First-principles data

According to DFT (PBE), TaNb2PO10 in Pm has a ΔHf of -2.44 eV/atom. At the r2SCAN meta-GGA level, orthorhombic SnZrPb2O6 in Amm2 (-3% equibiaxial strain in (100)) shows an average in-plane normal stress (+ tensile, − compressive) of -9.978 GPa. At the MACE-MPA-0 (machine-learned potential) level, orthorhombic SnZnCdO4 in Imma shows a ΔHf of -1.52 eV/atom. At the PET-OMat-S+D3(BJ) (machine-learned potential) level, trigonal SnHfS4 in P3m1 (-1% equibiaxial strain in (0001)) shows a strain-induced change in total energy of 2.358 meV per atom and an average in-plane normal stress (+ tensile, − compressive) of -1.725 GPa. According to DFT (PBE), tetragonal InPt2YSb in P4/nmm has a near-Fermi-level density of states (DOS, window half-width ≈ 0.2 eV) of 0.610 states/eV per atom. At the DFT (PBE) level, tetragonal SnHfSi2O8 in I-4m2 (sheared by +1.5% between the [100] and [001] axes) shows a calculated electronic band gap of 2.63 eV. According to r2SCAN meta-GGA, triclinic Al6InYO12 in P1 has a ΔHf of -3.09 eV/atom. As measured, ZnMn3N (Pm-3m) has a = 3.902 Å (295 K). According to DFT (PBE), cubic ZnMn3N in Pm-3m (remark: not the ground state) has a mean nearest-neighbour (NN) spacing of 2.048 Å, a unit-cell edge length a of 3.783 Å and an average of the 2 shortest interatomic distances from the Mn site of 1.891 Å. According to DFT (PBE), rhombohedral ordered RuGe0.125Si0.875 in R3 has a calculated electronic band gap of 0.20 eV. At the DFT (PBEsol) level, monoclinic ordered In0.5Ga0.5AlO3 in Cm (-1.5% equibiaxial strain in (010)) shows a mean atomic volume of 10.6 A^3/atom. According to DFT (PBEsol), hexagonal Zn2MgO3 in P63mc (+2.4% [1-100] uniaxial strain) has a mean atomic volume of 11.9 A^3/atom. According to DFT (PBEsol), trigonal ZrHf2Se6 in P-3m1 (remark: doubtful) has a near-Fermi-level density of states (DOS, window half-width ≈ 0.2 eV) of 0.317 states/eV per atom. When unstrained KI (Fm-3m) is measured, the optical gap is 5.8 eV (lowest absorption peak). At the GW (G₀W₀@LDA) level, B2 KI (+2.4% equibiaxial strain in (110)) shows a calculated minimum direct energy gap of 5.468 eV. According to PET-OMat-S (machine-learned potential), rhombohedral NiPdSi4 in R-3m (remark: doubtful: it relaxed to a cell whose proportions differ from the given one's by over 8%) has a stiffness matrix element C44 of 27.74 GPa, a ν (Hill average) of 0.388, a longitudinal sound speed in the polycrystalline material of 5.811 km/s, a transverse wave speed cT in a polycrystalline solid of 2.485 km/s and a Debye temperature from elastic constants of 340.3 K. According to rSCAN, AgBiO3 in R-3 (remark: doubtful) has a near-Fermi-level density of states (DOS, window half-width ≈ 0.2 eV) of 0.197 states/eV per atom. At the LDA (VWN) level, rhombohedral BiRuSc2O6 in R3 (+1.5% equibiaxial strain in (0001)) (remark: doubtful: the smearing may have much effect on the result) shows a magnetic moment of 0.10 Bohr magnetons per atom. At the DFT (PBEsol) level, orthorhombic FePI in Pmn21 (+1% [010] uniaxial strain) shows a frequency of the lowest Γ-point optical mode (negative values denote imaginary frequencies) of 111.6 cm-1. According to CHGNet 0.3.0 (machine-learned potential), rutile NiF2 (+2% equibiaxial strain in (001)) (remark: without LO-TO splitting) has a highest phonon wavenumber at q = 0 (without LO–TO splitting) of 393 cm-1. At the rev-vdW-DF2 level, In3Ga5Se6S2 in P3m1 (+2% biaxial strain in the (0001) plane) (remark: doubtful: the gap is so narrow that the bands may be inverted) shows a CBM effective mass of 0.07 m₀. According to DFT (PBE), trigonal CuCo in P3m1 has a unit-cell edge length a of 2.510 Å, a c-axis length of 16.86 Å, a volumetric mass density of 8.840 g/cm3, a mean nearest-neighbour (NN) spacing of 2.490 Å, a d_min(Cu–first shell) of 2.510 Å and a longest Cu–neighbour distance in the first coordination sphere of 2.591 Å. At the PBE+D4 level, LiBSeTe in Pmm2 (on the lattice of LiBSTe) shows a calculated electronic band gap of 0.00 eV. At the DFT (PBE) level, hexagonal Rb2CO3 in P63/mcm shows a hole eff. mass (directional harmonic avg.) of 2.886 m₀. At the GFN1-xTB (tight binding) level, tetragonal ordered Sn0.1Si0.4Ge0.5 in I-4 (-1% [100] uniaxial strain) shows a mean atomic volume of 23.8 A^3/atom. According to MACE-MPA-0 (machine-learned potential), rhombohedral ordered ScIn0.5Ga0.5O3 in R3 (-2.25% biaxial strain parallel to (10-10), zero out-of-plane strain) has a strain-induced change in total energy of 14.50 meV per atom and an average in-plane normal stress (+ tensile, − compressive) of -9.170 GPa.